Q: What does Meep, on r2SCAN give for BaThIr4Ge4 (P4/mmm)?
A: The image contrast of the mask's dense lines is 96.9 % and the mask's best-focus shift between two pitches is 5.6 nm.

Q: What does r2SCAN+rVV10 give for BaGe2Se5 (Fd-3m)?
A: The theoretical density is 4.70 g/cm^3, the decomposition energy (negative if stable) is 18 meV atom⁻¹ and the cohesive energy Ec is 3.84 eV per atom.

Q: What does HSE06 give for orthorhombic SnP2O7 (tin(IV) pyrophosphate) (P212121, No. 19)?
A: The ΔEf is -2.12 eV per atom.

Q: What does r2SCAN give for Y2O3 (R-3c)?
A: The bulk modulus is 148 GPa.
Experimentally, Y2O3 (C-type cubic bixbyite, Ia-3) has a bulk modulus of 147 GPa (powder, high-pressure XRD).